DFT results

Ga₃SbN₂ [Cmc2₁] | LDA | formation energy referenced to the P63mc phases of GaN and GaSb: 284.2 meV per atom
YAg₂GaSi (yttrium silver gallium silicide) [Cmcm] | r²SCAN (remark: doubtful: two programs disagree under PBEsol) | formation energy referenced to the I4/mmm phases of YAg₂Si₂ and YAg₂Ga₂: -6.862 meV per atom
Rb2LiAlF6 [P-3m1], -2% biaxial strain in the (11-20) plane | HSE | calculated band-gap energy: 9.32 eV
BN (boron nitride) [Fmm2], +6.75% shear strain between [001] and [100] | rVV10 | total energy per atom referenced to zero strain: 43.88 meV per atom | shearing stress: 22.73 GPa
TiMoZn4 [P4/mmm] | HSE | calculated band-gap energy: 0.00 eV
InGaZnO₄ (indium gallium zinc oxide) [R3m], -0.75% uniaxial strain along [1-100] | GGA-PBEsol | calculated band-gap energy: 1.16 eV; vs observed: unstrained InGaZnO4 (phase not stated): band gap 3.4 eV
NiCuIn [F-43m] | PET-OMat-S (machine-learned potential) | enthalpy of formation: 0.12 eV per atom
intermetallic LaTi₂Al₄ [I4/mmm] | HSE | enthalpy of formation: -0.41 eV per atom
Mn₃ZnC (manganese zinc carbide) [Pm-3m] | BLYP | calculated band-gap energy: 0.00 eV
NaBiTi2O6 [C2/m] | DD-PBE0 | calculated smallest valence-to-conduction band gap at the same k-point: 4.731 eV; vs observed: Bi0.5Na0.5TiO3 (rhombohedral perovskite, R3c): band gap 3.3 eV
TiNbAlC (titanium niobium aluminum carbide) [P-6m2] | GGA-PBEsol | enthalpy of formation: -0.71 eV per atom
AlNi2 [I4/mmm] | r²SCAN | mean atomic volume: 11.3 Å3/atom